1. ordered Sc0.75Al0.125In0.125N [No. 8]: PET-MAD-S 1.6 (machine-learned potential) formation enthalpy -1.8 eV/atom
2. ordered Cd0.75Zn0.25Te0.75Se0.25 [No. 160]: MS2 (remark: doubtful: it includes the strain energy of another functional's geometry) formation enthalpy -0.4 eV/atom
3. GeS2 [Fdd2]: DFT (PBEsol) formation enthalpy -0.3 eV/atom; vs expt.: GeS2 (P21/c): formation enthalpy = -125 kJ/mol (at 298 K, by fluorine bomb calorimetry)
4. MgCd2Zn3O6 [No. 157]: DFT (PBE) formation enthalpy -1.5 eV/atom